According to r2SCAN+rVV10, rhodium at the tungsten position in tungstenite (WS2) (P63/mmc, No. 194) (1 in 8) (remark: doubtful: the moment doesn't fit the electron count, so bands are partly filled on this k-mesh) has a total magnetization of the cell of 2.309 μ_B and a largest atomic spin magnetic moment of 0.703 μ_B. According to HSE06 hybrid DFT, selenium at the oxygen position (next to 4 La) in La3AgO6 (P2/m, No. 10) (8.33% Se) has a calculated widest DOS gap near the Fermi level EF of 2.036 eV and a calculated highest occupied to lowest unoccupied eigenvalue gap of 1.093 eV. According to SCAN, Ca8BiAs3O2 (Amm2) (remark: doubtful: it includes the strain energy of another functional's geometry) has a mixing enthalpy with respect to I4/mmm Ca4Bi2O and I4/mmm Ca4As2O of 13.03 meV/atom. At the GGA-PBEsol level, Cd4SSeTe2 (Amm2) shows a calculated widest DOS gap near the Fermi level EF of 0.394 eV and a calculated highest occupied to lowest unoccupied eigenvalue gap of 0.394 eV. At the vdW-DF-C09 level, a (100)-oriented film of CaY2Zn2 (about 12 Å thick (on the ordered crystal's own axes), with Sc for the outermost Y) shows a calculated bandgap of 0.00 eV. At the r2SCAN meta-GGA level, Mg2Zn8Se2Te3S5 (Pm, No. 6) shows a directionally averaged hole effective mass (harmonic mean) of 0.362 m_0 and a mixing enthalpy with respect to R3m MgZn4SeTe4 and R3m MgZn4SeS4 of 9.442 meV/atom. At the LAK level, Zr8Ga2BC (P422, No. 89) (remark: doubtful: it includes the strain energy of another functional's geometry) shows an E_f of -0.34 eV/atom. At the PBEsol+DMFT level, the (101) surface of Ta5Fe (P4/mmm) (9.1 Å film) shows a maximum long-time d-shell magnetic moment in the paramagnetic phase of 0.600 μ_B, a largest equal-time local magnetic moment of any d shell of 1.851 μ_B and a m*/m_band of 1.206. According to HSE06 hybrid DFT, the (100) surface plane of In2Ga3P4As (Imm2, No. 44) (6.0 Å film) has a calculated minimum direct band gap of 1.415 eV. According to r2SCAN meta-GGA, sulfur at the chlorine position in Fr2TaCl6 (Fm-3m, No. 225) (1 in 24) has an energy of substitution of 0.17 eV. At the DFT-LDA level, Fe4PdNi5 (Pmmm, No. 47) (remark: doubtful: it includes the strain energy of another functional's geometry) shows an E_f of -0.01 eV/atom. At the r2SCAN meta-GGA level, Al substituting for Si in Y2Cu3Si (Pmm2) (1 in 4) shows an energy of substitution of 0.59 eV. At the TASK level, a (0001)-oriented film of Ir (about 13 Å thick, with Pt for the outermost Ir) shows an electronic density of states near the Fermi level (within about 0.2 eV) of 1.153 states/eV per atom. At the DFT-LDA level, a neutral gold monovacancy (next to 8 Ag and 4 Au) in Au5Ag4In2 (Pbam, No. 55) (44-atom cell, from the pure elements) (remark: doubtful: it includes the strain energy of another functional's geometry) shows a formation energy E_f of 1.32 eV. At the HSE06 hybrid DFT level, the (10-10) surface of Y3Ag2Al (P-3m1) (17.5 Å film) shows a calculated bandgap of 0.00 eV. At the HSE12s level, Ta10W (C2/m, No. 12) shows a calculated bandgap of 0.00 eV. According to r2SCAN+rVV10, a neutral aluminum monovacancy (site 2 of 2) in Sc4Al3N7 (C2/m, No. 12) (42-atom cell, from the pure elements) (remark: doubtful: it includes the strain energy of another functional's geometry) has a formation energy E_f of 8.61 eV. At the r2SCAN meta-GGA level, Cu4C4N4TeSeS2 (Cm) shows a mean atomic volume of 19.1 A^3/atom. At the GGA-PBEsol level, the (11-20) surface plane of ZrNb2WN4 (P3m1, No. 156) (5.9 Å film) shows a surface formation energy of 2.43 J m-2. According to PBEsol+DMFT, a neutral indium monovacancy in MnAu7In2Sb2 (I4/mmm, No. 139) (24-atom cell) (remark: not the ground state) has a maximum long-time d-shell magnetic moment in the paramagnetic phase of 4.094 μ_B and a largest equal-time local magnetic moment of any d shell of 4.165 μ_B. According to AM05, yttrium at the lanthanum position in Ba2LaRuO6 (R-3, No. 148) (1 in 4) (remark: not the ground state; doubtful: it includes the strain energy of another functional's geometry) has an energy of substitution of -0.49 eV. According to GGA-PBEsol, the (100) surface plane of CaAu2Al (Pnma, No. 62) (11.2 Å film) has a surface formation energy of 1.25 J m-2. According to SevenNet-0+D3(BJ) (machine-learned potential), Cl substituting for Se in W3MoS6Se2 (Imm2) (1 in 4) has an energy of substitution of -0.31 eV. According to HSE06 hybrid DFT, RaPdO2 (Cmcm) has a calculated widest DOS gap near the Fermi level EF of 2.542 eV and a calculated highest occupied to lowest unoccupied eigenvalue gap of 2.542 eV. According to HSE06 hybrid DFT, a neutral Sn vacancy in Y5Ni2Sn (Fmmm) (32-atom cell, from the pure elements) (remark: doubtful: it includes the strain energy of another functional's geometry) has a formation energy E_f of 2.87 eV. At the MN15 level, Pb2MgGeSe3S (Pmm2, No. 25) (remark: doubtful: it includes the strain energy of another functional's geometry) shows a mixing enthalpy with respect to Pmm2 Pb2MgGeS4 and Pmm2 Pb2MgGeSe4 of 2.416 meV/atom. At the HSE06 hybrid DFT level, a neutral antimony monovacancy (site 6 of 7) in GaAl6Sb7 (R3m, No. 160) (42-atom cell) (remark: doubtful) shows a total magnetization of the cell of 0.500 μ_B and a largest atomic spin magnetic moment of 0.076 μ_B. According to DFT-LDA, Tl2PtCl5Br (I4mm, No. 107) (remark: doubtful: it includes the strain energy of another functional's geometry) has an E_f of -0.95 eV/atom. According to r2SCAN+SOC, neutral carbon in an interstitial position in Hf5Ge3N (P63/mcm, No. 193) (36-atom cell, from the pure elements) (remark: doubtful: it includes the strain energy of another functional's geometry) has a formation energy E_f of 1.81 eV. According to TPSS, manganese at the niobium position in Ta2NbSi2 (P4/mbm, No. 127) (1 in 6) has an electronic density of states near the Fermi level (within about 0.4 eV) of 0.521 states/eV per atom, a spin polarization near the Fermi level of -3.10 %, a total magnetization of the cell of 3.499 μ_B and a largest atomic spin magnetic moment of 3.035 μ_B. According to OFR2, ScSbNi2O6 (R3, No. 146) has a largest atomic spin magnetic moment of 1.518 μ_B. As measured, it has an ordered moment of 1.87 μB (trigonal corundum-related Ni3TeO6 type, for Ni, 1.7 K, neutron powder diffraction). According to GGA-PBEsol, gallium at the silicon position in akimotoite (MgSiO3) (R-3, No. 148) (1 in 8) has a total magnetization of the cell of 1 μ_B and a largest atomic spin magnetic moment of 0.089 μ_B.